Simulation summary

LDA gives LiBeAs (P4/nmm) an orientationally averaged effective hole mass (harmonic average) of 0.286 m_e. PBE gives HfMoN2 (Pnnm) (-0.5% [010] uniaxial strain) a DOS within ~0.2 eV of EF of 0.435 states/eV per atom. Measurements on GaP (F-43m) find a volume of 20.24 Å³/atom (diffraction). PBEsol+D3(BJ) gives wurtzite GaP a volume per atom of 20.0 Å³/atom. mBJ+SOC predicts that NaYbS2 (R-3m) has a CBM effective mass of 0.60 m_e. SevenNet-0 (machine-learned potential) gives ordered PtGe0.25Si0.75 (Pmc21) a volume per atom of 16.0 Å³/atom. rigid-ion Morse (force field) gives Sr3Zr2O7 (I4/mmm) a volume per atom of 15.2 Å³/atom. r2SCAN gives B11 TiAg (P4/nmm) (remark: doubtful) a mean carrier speed at the Fermi energy of 2.794 10⁵ m/s. PET-OMAD-S (machine-learned potential) gives ordered Ge0.5Si0.5O2 (P21/c) (-0.5% [010] uniaxial strain) a volume per atom of 8.6 Å³/atom. HSEsol gives an ultrathin sheet of ordered Sn0.5Ge0.5O (uniaxial Δa/a0 = +1.2%, with a the shortest lattice vector) an EA of 2.33 eV. LDA gives ZrLiSiAs (P4/nmm) a DOS within ~0.2 eV of EF of 0.199 states/eV per atom. PBE+U gives Cu2GaAlO4 (C2/m) a calculated lowest direct bandgap of 1.690 eV. rev-vdW-DF2 gives HfSnS4 (P-3m1) an E_f of -1.12 eV per atom. GFN1-xTB (tight binding) predicts that GaIn4P4As (R3m) has an elastic constant C44 of 20.69 GPa, a Poisson's ratio νH in the Hill approximation of 0.336, a Vickers hardness predicted by an empirical model of 3.654 GPa, a speed of sound (longitudinal, polycrystalline) of 4.575 km s⁻¹, a speed of sound (shear waves, polycrystal) of 2.273 km s⁻¹ and an elastic-constant Debye temperature TD of 257.0 K. PBEsol predicts that Ba2LaCu3O7 (Pmmm) (+2% [001] uniaxial strain) (remark: doubtful) has a mean transverse strain ε_trans of -0.442 %. rSCAN predicts that WMoN2 (P-6m2) (-2% biaxial strain in the (0001) plane) has a DOS within ~0.2 eV of EF of 0.538 states/eV per atom and a mean carrier speed at the Fermi energy of 6.402 10⁵ m/s. In the lab, RuAs2 (Pnnm) at ambient pressure shows an optical gap of 0.8 eV (powder, 295 K, approximate, diffuse reflectance). GW (G₀W₀@PBE) gives marcasite-type RuAs2 (Pnnm) (P = 16 GPa) a calculated band gap of 0.84 eV. PBE gives Ca2AlNbO6 (P4/mmm) a mass per unit volume of 4.154 g/cm^3, an avg. NN distance rNN of 2.054 angstrom, a lattice parameter along the a axis of 3.904 angstrom, a lattice constant c of 7.766 angstrom and a mean distance d_avg of the 12 nearest atoms from the Ca site of 2.769 angstrom. PBE gives PtPdGeSi (Cc) a calculated band gap of 0.00 eV. In experiments on CaH2 (Pnma) at ambient pressure, the volume is 12.25 Å³/atom (150 K, diffraction). PBE gives CaH2 (Fm-3m) (at 16 GPa) a volume per atom of 10.5 Å³/atom. PBE gives LiNbTeO6 (R3) a mass per unit volume of 5.079 g/cm^3, an avg. NN distance rNN of 1.935 angstrom, a lattice parameter along the a axis of 5.189 angstrom and a mean distance d_avg of the 6 nearest atoms from the Te site of 1.941 angstrom. PET-OMat-S (machine-learned potential) predicts that Ni3Zn3GaAs (Amm2) has an E_f of -0.10 eV per atom. PET-OMat-S+D3(BJ) (machine-learned potential) gives CrAsO4 (Cmcm) (remark: not the ground state; without LO-TO splitting) an ω_max(Γ) of 876 cm^-1. HSE06 predicts that TaVO5 (Pm) (P = 4.5 GPa) has a calculated lowest direct bandgap of 2.747 eV. r2SCAN gives MgZr2O5 (Cmcm) a volume per atom of 13.5 Å³/atom. PET-OMAD-S (machine-learned potential) predicts that PdPtCo2O4 (C2/m) has a volume per atom of 10.1 Å³/atom. PBE gives MnFe7 (P2/m) ((001)-plane biaxial strain: +1%) a volume per atom of 11.6 Å³/atom. PBE predicts that ordered Mg0.5Zn0.5O (P3m1) (remark: doubtful) has an orientationally averaged effective hole mass (harmonic average) of 0.756 m_e. MACE-MPA-0 (machine-learned potential) gives SnGeSeTe (R3m) ([0001] axis strained by +3%, remaining dimensions unchanged) a strain energy of 2.148 meV per atom and a tension-positive uniaxial stress of 0.802 GPa. PBE predicts that TaNiGa2 (I4/mmm) (remark: doubtful: it includes the strain energy of another functional's geometry) has an E_f of 0.03 eV per atom. GLLB-SC predicts that HfPtS4 (P2/m) ((100)-plane biaxial strain: +2%) has a calculated band gap of 0.91 eV. In the lab, PbTiO3 (P4mm) shows a volume of 12.68 Å³/atom (298 K, diffraction). r2SCAN predicts that cubic PbTiO3 (initial space group: Pm-3m) has a volume per atom of 12.2 Å³/atom. PBE predicts that W2MoReS8 (P3m1) has a DOS within ~0.4 eV of EF of 0.249 states/eV per atom.